1. Cr₂In [I4/mmm, No. 139]: r²SCAN volume 14.3 Å³ per atom
2. rocksalt NaCl: PBEsol+SOC theoretical band gap 4.96 eV [experiment: band gap 8.5 eV]
3. In₃P₂As [Imm2, No. 44]: PBEsol (remark: without LO-TO splitting) top optical phonon 322 cm⁻¹
4. ZrN [F-43m, No. 216]: optB88-vdW volume 15.5 Å³ per atom [experiment: ZrN (Fm-3m): volume 11.99 Å³/atom (diffraction)]
5. BaSrLaRuO₆ [R3, No. 146], biaxial ε∥ = -1.5%, (0001) plane: PBE lattice constant a 6.016 Å, lattice constant c 14.70 Å, density 6.065 g/cm³, mean distance to the nearest neighbour 2.138 Å, shortest distance from Ba to its first shell of neighbours 2.669 Å, longest distance from Ba to its first shell of neighbours 3.062 Å
6. Hf2TiCN2 [Imm2], on the lattice of Hf2ZrCN2: PBE mean distance to the nearest neighbour 2.262 Å, mean distance from the Ti site to its 6 nearest neighbours 2.293 Å
7. Mg₂Mn₂Nb₂O₉ [P-3c1, No. 165]: PBE+U net moment 0.00 μB per atom
8. CoNiCuAl₃ [P3m1, No. 156]: EAM (force field) lowest optical phonon at the zone centre (negative if imaginary) 91.38 cm⁻¹
9. SnSi₃C₄ [P-43m, No. 215], +1.6% uniaxial strain parallel to [111]: r²SCAN volume 11.7 Å³ per atom
10. TlI, 2D slab, isotropic in-plane strain of +1.5%: SCAN electron affinity 2.50 eV
11. LaLuY2O6 [P3m1]: PBE theoretical band gap 3.94 eV
12. Pt₈Ge₃Si₅ [Pm, No. 6], (001) biaxial strain, ε∥ = +1%, ε⊥ = 0: PBEsol theoretical band gap 0.00 eV
13. cubic SrHfO₃, P = 2 GPa: HSE06@PBE theoretical smallest direct gap 5.861 eV [experiment: SrHfO3 (Pnma): band gap 6.1 eV (film, spectroscopic ellipsometry)]
14. hexagonal TiB₂, +3.38% [0001]/[1-100] shear strain: PBEsol (remark: without LO-TO splitting) top optical phonon 904 cm⁻¹
15. In2GaNAs2 [P3m1]: PBE+D3(BJ) density of states within about 0.2 eV of the Fermi level 0.106 states/eV per atom
16. 4H-SiC [P63mc], -3% biaxial strain in the (0001) plane: Vashishta (force field) volume 9.9 Å³ per atom [experiment: unstrained SiC (24-layer polytype, R3m): volume 10.37 Å³/atom (diffraction)]